Calculated properties

compound & space group & system & measured & functional & volume [Å³/atom] \\
\hline
rhombohedral ordered Sn$_{0.25}$Si$_{0.75}$ & R3m & - & - & DFT (LDA) & 22.6 \\
CuAu-ordered AlInAs2 & P-4m2 & -0.8% uniaxial strain along [110] & - & DFT-PBE & 26.4 \\
orthorhombic HfSe$_8$Si$_2$Zr & C222 & - & - & DFT-r2SCAN & 26.4 \\
Sn3S4Se2 & P-3m1 & - & - & rVV10 & 24.7 \\
cubic K$_2$MgO$_4$Pb & F$\bar{4}$3m & - & - & MACE-MPA-0 (machine-learned potential) & 24.1 \\
orthorhombic BaF$_6$Te & Fdd2 & -1% strain applied along the [010] axis & unstrained BaF6Te (Fdd2): volume 16.11 Å³/atom (diffraction) & DFT-r2SCAN & 15.9 \\
trigonal Al$_2$CSiZn & P3m1 & at p = 3 GPa & - & DFT (LDA) & 15.3 \\
monoclinic lutetium orthoaluminate & C2/m & - & - & MACE-MPA-0 (machine-learned potential) & 11.4 \\
hexagonal magnesium tin nitride & P$\bar{6}$m2 & - & - & DFT-PBE & 13.3 \\
tetragonal perovskite NbO$_3$Sr & I4/mcm & at p = 5 GPa & NbO3Sr (Pnma) at ambient pressure: volume 13.07 Å³/atom (diffraction) & PET-OMat-S (machine-learned potential) & 13.2 \\
hexagonal tungsten monocarbide & - & (0001) plane strained biaxially by +1.5% & unstrained WC (P-6m2): volume 10.38 Å³/atom (diffraction) & PET-OMAD-S (machine-learned potential) & 10.6 \\
rhombohedral CoS$_3$Sn & R3c & NSP calculation & - & DFT-PBE & 18.2 \\